DFT results

When Ba2CdTe2F2 [P-4m2, #115] is calculated with PBE0, the calculated minimum direct band gap is 3.247 eV, the isotropic shear modulus μ (Hill approximation) is 20.51 GPa, the VRH-averaged elastic modulus E is 52.70 GPa, the C11 is 79.42 GPa, the C12 is 20.30 GPa and the C13 is 31.15 GPa.

We ran PBEsol on LaScGe2O7 [C2, #5] and found that its calculated minimum direct band gap is 3.896 eV.

We ran HSE06 on intermetallic LiVCoAl [F-43m, #216] (+1.2% biaxial strain in the (001) plane) and found that its calculated minimum direct band gap is 1.266 eV, its strain energy is 3.069 meV/atom and its half-trace of the in-plane stress tensor (compression negative) is 3.518 GPa.

When disodium sulfate (Na2SO4) [I-42m, #121] is calculated with r²SCAN0+SOC, the calculated minimum direct band gap is 7.993 eV.

We ran HSE06 on MgCdHg2Te4 [Pm] and found that its calculated minimum direct band gap is 1.063 eV.

We ran evGW0@PBEsol on m-hafnium(IV) oxide (+1% uniaxial strain along [001]) and found that its calculated minimum direct band gap is 6.086 eV. As measured, unstrained HfO2 (monoclinic, P21/c) has a smallest direct gap of 5.61 eV (powder, 300 K, diffuse reflectance).

When GaAsO4 [I-4] is calculated with PBEsol, the calculated minimum direct band gap is 3.878 eV.

When BiScO3 [R3c] (on the lattice of BiGaO3) is calculated with DD-RSH-CAM, the calculated minimum direct band gap is 4.825 eV.

We ran rSCAN on InGaPAs [P3m1, #156] and found that its calculated minimum direct band gap is 0.395 eV.

We ran HSE06 on Ga3Al2BAs6 [P3m1, #156] (+0.8% biaxial strain in the (0001) plane) and found that its calculated minimum direct band gap is 0.634 eV, its strain energy is 1.487 meV/atom and its half-trace of the in-plane stress tensor (compression negative) is 1.375 GPa.

When Cu2ZnHfSe4 [I-4] is calculated with HSE06, the calculated minimum direct band gap is 2.482 eV and the hole conductivity effective mass (directional harmonic mean) is 0.717 m₀.

When AsOF [R-3m] is calculated with N12, the calculated minimum direct band gap is 3.415 eV.

When KAs4O6Br [P6/mmm] is calculated with r²SCAN0, the calculated minimum direct band gap is 5.624 eV.

When ZrSi2O6 [P-31m, #162] is calculated with GW (G0W0@r²SCAN), the calculated minimum direct band gap is 6.247 eV.

When RbSr3ZnPAs2 [Pmm2, #25] is calculated with r²SCANh, the calculated minimum direct band gap is 0.176 eV.

We ran HSE06 on InGa2P2As [I-4m2, #119] (at 6 GPa) and found that its calculated minimum direct band gap is 1.980 eV.

When rhombohedral bismuth iron oxide [R3c, #161] is calculated with SCAN+rVV10, the calculated minimum direct band gap is 1.813 eV.

We ran GW (G0W0@LDA) on GeSi2 [P-3m1, #164] and found that its calculated minimum direct band gap is 1.589 eV.

When Mg2Zn2OTe3 [Cm, #8] is calculated with r2SCAN, the calculated minimum direct band gap is 0.383 eV.

When Rb2HfCl2I4 [C2/m, #12] (+1% uniaxial strain along [100], other dimensions held) is calculated with HSE06, the calculated minimum direct band gap is 3.427 eV.

We ran HSE06 on Rb4SeTe [P4/mmm] and found that its calculated minimum direct band gap is 2.621 eV.

We ran HSE06 on MgCd7O8 (magnesium cadmium oxide) [P3m1, #156] and found that its calculated minimum direct band gap is 1.470 eV.

We ran r2SCAN on strontium monoxide (SrO) [Pm-3m, #221] and found that its calculated minimum direct band gap is 3.354 eV. As measured, SrO (phase not stated) has a smallest direct gap of 5.79 eV (2 K, at X).

When Be2ZnSe3 [Cc] is calculated with HSE06, the calculated minimum direct band gap is 3.860 eV.